Calculated properties

DFT (r2SCAN) predicts that Cs2NaMnF6 in C2/m has a net magnetization of 0.40 μ_B/atom.

PBE+D3(BJ) gives a sheet of Cd2ZnCl6 (on the lattice of Mg2ZnCl6) a calculated Eg (direct) of 4.273 eV.

DFT (r2SCAN) gives Ga3P2As in P3m1 (remark: without LO-TO splitting) a highest Γ-point phonon frequency of 374 cm-1.

DFT (PBEsol) predicts that PbSrSn2O6 in P-6m2 has a volume per atom of 15.0 Å3/atom.

PBE+U gives LiCdNi2F7 in Imma a ΔEf of -2.50 eV atom⁻¹.

PBE+D3(BJ) predicts that VSn3S4Se4 in P-3m1 (-3% uniaxial strain along [1-100], other dimensions held) has a density of states within about 0.4 eV of the Fermi energy of 0.242 states/eV per atom, a DOS spin polarization near EF of 60.62 %, a maximum atom-resolved spin moment of 1.224 μB, an elastic strain energy of 7.763 meV/atom and a σ (uniaxial, tension positive) of -3.729 GPa.

DFT (PBE) gives CaInAs in P63/mmc (on the lattice of CaAgAs) a calculated bandgap energy of 0.00 eV.

GFN1-xTB (tight binding) gives diamond cubic tin a bulk modulus B0 of 59 GPa. Experiment gives it a bulk modulus of 43 GPa (diamond cubic (alpha)).